First-principles data

Within HSE06, Pd4PtAg4 (space group I4/mmm) (-1% uniaxial strain along [001]) is found to have a mean atomic volume of 16 Å³ per atom.
When AlN (P63mc) is measured, the volume is 10.43 Å³/atom (diffraction). Within MACE-MPA-0 (machine-learned potential), 3C-AlN is found to have a mean atomic volume of 11 Å³ per atom.
Z phase (TaCrN) (ε$_{biax}$ = -0.75% in the (001) plane) was studied in r²SCAN+rVV10, where its mean atomic volume equals 11 Å³ per atom.
When Na2Te (Fm-3m) is measured, the volume is 32.42 Å³/atom (diffraction). Na$_{2}$Te (space group Fm$\bar{3}$m) was studied in PET-OMat-S (machine-learned potential), where its mean atomic volume equals 33 Å³ per atom.